Rh2TiSn in I4/mmm
functional: RPBE
volume: 16.2 Å³/atom

IrSe2 in Pnma
functional: rev-vdW-DF2
volume: 19.9 Å³/atom
observed: volume 19.35 Å³/atom (diffraction)

thenardite-type Cd2SiO4
functional: LAK
volume: 12.9 Å³/atom

Ca5(BO3)3F in Cm
functional: MS2
volume: 12.6 Å³/atom
observed: volume 12.59 Å³/atom (diffraction)

rock-salt NaF
functional: SCAN
volume: 11.7 Å³/atom
observed: volume 12.49 Å³/atom (341 K, diffraction)

γ-CsPbI3
functional: LAK
volume: 50.1 Å³/atom
observed: volume 44.51 Å³/atom (295 K, diffraction)

Heusler Pd2ZrAl in Fm-3m
functional: DFT-PBE
volume: 16.9 Å³/atom

Cs2AgBiCl6 double perovskite in Fm-3m
functional: r2SCAN+D4
volume: 31.2 Å³/atom
observed: volume 31.43 Å³/atom (293 K, diffraction)

Sc5Pb3 in P63/mcm
functional: HSE06+D3
volume: 22.8 Å³/atom
observed: volume 23.90 Å³/atom (diffraction)

wurtzite ZnS in P63mc
functional: r2SCANh
volume: 19.6 Å³/atom
observed: volume 19.81 Å³/atom (diffraction)

monoclinic TlGaSe2 in C2/c
functional: r2SCAN+D3
remark: D3 may have made this false
volume: 28.5 Å³/atom
observed: volume 28.00 Å³/atom (diffraction)

beryllonite (NaBePO4)
functional: RPBE
volume: 11.6 Å³/atom
observed: volume 10.74 Å³/atom (diffraction)

orthorhombic Al2W3O12
functional: MS2
volume: 15.4 Å³/atom

Ba2SmInTe5 in Cmc21
functional: r2SCAN+D3
volume: 36.7 Å³/atom
observed: volume 35.76 Å³/atom (153 K, diffraction)

tetragonal zircon BiVO4
functional: HSEsol
volume: 13.9 Å³/atom
observed: volume 14.63 Å³/atom (diffraction)

AuTeI in P21/c
functional: BEEF-vdW
volume: 37.5 Å³/atom
observed: volume 32.36 Å³/atom (diffraction)